DFT results

Q: What does DFT (PBEsol) give for SrPbGeS4 (Ama2)?
A: The volume is 24.6 Å³/atom.

Task: estimate the r2SCAN meta-GGA result for CdTh(PO4)2 (P-1).
Answer: net moment 0.00 μB/atom

Task: estimate the HSE06 hybrid DFT result for HfSnN2 (P4/nmm).
Answer: energy of formation -0.69 eV/atom

Task: estimate the r2SCAN meta-GGA result for TiTa2O7 (#8).
Answer: net moment 0.00 μB/atom

Task: estimate the r²SCAN+rVV10 result for Ti2O3(CNO)2 (P-1).
Answer: energy of formation -1.29 eV/atom

Q: What does HSE06 hybrid DFT give for K2In2Al3F13 (#2)?
A: The calculated least direct gap is 3.23 eV.

Q: What does r2SCAN meta-GGA give for Li8Sr2Cu3N5 (#65)?
A: The density is 3.47 g/cm³ and the cohesive energy is 3.33 eV/atom.

Task: estimate the r2SCAN meta-GGA result for HfTc3B (#221).
Answer: net moment 0.44 μB/atom

Q: What does r²SCAN+D4 give for HfTiCl4 (#59)?
A: The volume is 20.4 Å³/atom.

Task: estimate the HSE06 hybrid DFT result for YH2Br (#166).
Answer: calculated least direct gap 2.70 eV

Q: What does r²SCAN+rVV10 give for SrCo2BP (I4mm)?
A: The volume is 14.7 Å³/atom.

Task: estimate the r2SCAN meta-GGA result for K2Li(SCN)3 (#33).
Answer: hydrostatic piezoelectric coefficient 1.1 pC/N, least principal strain coefficient in a field along the polar axis -1.5 pC/N, largest piezoelectric shear coefficient 3.3 pC/N and largest coupling of a shear thickness vibration 0.2 %

Task: estimate the r²SCAN with spin-orbit coupling result for KNa2Au3Bi2 (#166).
Answer: inversion energy by r2SCAN (negative if inverted) -0.36 eV

Q: What does r²SCAN+rVV10 give for K2TeSe4 (#12)?
A: The lowest optical vibration is 56 cm⁻¹, the highest vibration at Γ, with the longitudinal shift is 252 cm⁻¹ and the frequency of K in step with its own copies is 111 cm⁻¹.

Q: What does PBEsol, Reuss's bound at 300 K give for rock salt lanthanum monosulphide?
A: The Reuss bulk modulus at 300 K by PBEsol is 86 GPa.
In the lab, LaS (Fm-3m) shows a bulk modulus of 89 GPa (powder, synchrotron X-ray diffraction in a diamond anvil cell).

Q: What does the Bethe-Salpeter equation (on r²SCAN's bands) give for CsCuO (Cmcm)?
A: The binding energy of the lowest singlet exciton by the Bethe-Salpeter equation is 0.608 eV, the height of the first bright exciton above the lowest singlet is 17 meV, the total oscillator strength of the first bright exciton is 1.46 per nm³, the best-polarised oscillator strength of the first bright exciton is 4.4 per nm³ and the height of the lowest singlet exciton above the lowest triplet is 98.8 meV.